| Crystal | Space group | Functional | Result | experiment |
|---|---|---|---|---|
| LuYAl2O6 | P4/mmm | AM05 | mh* (harmonic average over directions) 0.742 m0 | - |
| ZnO | F-43m | PET-OMAD-S+D3(BJ) (machine-learned potential) | average volume per atom 11.6 Å³ per atom | ZnO (P63mc): volume = 11.90 Å³/atom (293 K, diffraction) |